Computed values

Formula & Space group & Case & experiment & Theory & Remark & Result \\
\hline
C49 TiSi2 & - & - & TiSi2 (Cmcm): a = 3.55, b = 13.49, c = 3.55 Å (film, X-ray diffraction, on the paper's own axes) & r²SCAN & - & a 3.530 Å; b-axis lattice constant 13.50 Å; cell length c 3.565 Å \\
Pb4ZnSe4Te & No. 107 & - & - & r²SCAN & - & a 4.408 Å; cell length c 30.14 Å; density 7.585 g/cc; mean nearest-neighbor separation 2.763 Å; average bond length from Zn to its 6 closest atoms 2.933 Å \\
α-cristobalite GeO2 & P41212 & Te substituting for Ge, 1 in 8 & - & r²SCAN & - & a 5.030 Å; cell length c 7.405 Å; avg. dopant–NN distance (4 neighbors) 1.963 Å; relative change in volume per atom 5.222 % \\
Zn6STe5 & No. 6 & Hg_Zn defect (site 5 of 6), substitution level 1/12 & - & r²SCAN & - & a 7.380 Å; b-axis lattice constant 4.272 Å; cell length c 10.45 Å; avg. dopant–NN distance (4 neighbors) 2.772 Å; relative change in volume per atom 1.907 % \\
NbTl3S4 & No. 217 & - & - & r²SCAN & - & a 7.731 Å \\
YB6 & No. 221 & Bi_Y defect, substitution level 1/8 & - & r²SCAN & - & a 4.103 Å; avg. dopant–NN distance (24 neighbors) 3.027 Å; relative change in volume per atom 1.054 % \\
Al3Ru2 & No. 139 & Pt_Ru defect, substitution level 1/10 & - & r²SCAN & - & a 3.073 Å; cell length c 14.37 Å; avg. dopant–NN distance (14 neighbors) 2.804 Å; relative change in volume per atom 0.427 % \\
InSb2 & No. 191 & - & - & r²SCAN & doubtful: the k-mesh, or the interpolation on it, may be too coarse & a 5.572 Å; cell length c 3.115 Å \\
VNaO2F2 & No. 4 & - & - & r²SCAN & - & a 6.378 Å; b-axis lattice constant 3.533 Å; cell length c 7.149 Å \\
CaMnRuGe2 & I-4m2 & - & - & GGA-PBEsol & - & a 4.009 Å; cell length c 10.73 Å; density 6.576 g/cc; mean nearest-neighbor separation 2.570 Å; shortest nearest-neighbor distance 2.433 Å \\
Al5Cu5Ag2 & No. 156 & Ni_Ag defect (next to 9 Ag and 3 Cu), substitution level 1/8 & - & r²SCAN & - & a 2.774 Å; cell length c 25.27 Å; avg. dopant–NN distance (12 neighbors) 2.748 Å; relative change in volume per atom -1.142 % \\
CuIr & - & (110)-oriented slab, thickness ≈ 8 Å, indexed as {110} in the underlying tetragonal cell & - & GGA-PBEsol & - & a 3.825 Å; b-axis lattice constant 7.007 Å; mean nearest-neighbor separation 2.513 Å; thickness between the outermost atoms 5.628 Å \\
CrTi3N4 & No. 47 & W_Ti defect (site 2 of 2), substitution level 1/12 & - & r²SCAN & - & a 2.993 Å; b-axis lattice constant 4.212 Å; cell length c 5.956 Å; avg. dopant–NN distance (6 neighbors) 2.154 Å; relative change in volume per atom 0.444 % \\
VHf4C5 & No. 139 & - & - & r²SCAN & - & a 3.234 Å; cell length c 22.65 Å; density 11.56 g/cc; mean nearest-neighbor separation 2.206 Å; shortest nearest-neighbor distance 2.130 Å \\
Fr2Te3 & No. 9 & Se_Te defect (5-fold site), substitution level 1/18 & - & GGA-PBEsol & - & a 8.311 Å; b-axis lattice constant 12.52 Å; cell length c 8.427 Å; avg. dopant–NN distance (2 neighbors) 2.629 Å; relative change in volume per atom -0.400 % \\
Nb2AlTiC4 & No. 2 & - & - & r²SCAN & - & a 3.108 Å; b-axis lattice constant 5.355 Å; cell length c 5.397 Å \\